DFT results

At the r2SCAN level, silver gallium ditelluride in I4̄2d shows a volume per atom of 30.7 Å³ per atom. When AgGaTe2 (I-42d) is measured, the volume is 29.51 Å³/atom (diffraction).
According to r²SCANh, barium titanium germanate in Cmm2 (remark: of the electrons alone, at long wavelengths) has an index of refraction (n) of 1.77 and a refractive index anisotropy (Δn) of 0.0233.
At the SCAN level, rock-salt HfN in Fm-3m shows a bulk modulus of 296 GPa. Measurements on it find a bulk modulus of 260 GPa.
According to r²SCANh, VAu2 in Cmcm (remark: in its own antiferromagnetic order) has a magnetization M of 0.00 μB per atom.
At the BEEF-vdW level, AgPdI₃O₉ in P1̄ shows an E_f of -0.28 eV atom⁻¹.
At the PBE0 level, sodium β-alumina in P6₃/mmc shows a calculated lowest direct bandgap of 7.23 eV. Experimentally, it has a band gap of 6.0 eV (β-alumina).
According to r²SCAN+D4, UAl3 in Pm-3m has a volume per atom of 19.5 Å³ per atom. Experimentally, it has a volume of 19.23 Å³/atom (diffraction).
According to r²SCANh, Bi₂Cs₃I₆Cl₃ in P3̄m1 has a volume per atom of 43.4 Å³ per atom.
According to r²SCANh, scheelite lithium gadolinium tetrafluoride has a bulk modulus of 85 GPa. When it is measured, the bulk modulus is 76 GPa (Birch-Murnaghan fit).
At the LC-ωPBE level, xenotime YPO4 in I41/amd (on the r2SCAN structure) shows a calculated bandgap of 13.74 eV. Experiment gives it an optical gap of 8.55 eV (powder, 7 K, exciton peak in VUV luminescence excitation spectrum).
At the LAK level, germanium shows an elastic constant C33 of 113 GPa, an elastic constant C44 of 52.5 GPa and an elastic constant C66 of 52.5 GPa. Experiment gives it a C44 of 67 GPa (cubic, single crystal, 298 K, adiabatic).
According to SCAN, Na₃Li(SO₄)₂·6H₂O in R3c has a volume per atom of 9.3 Å³ per atom.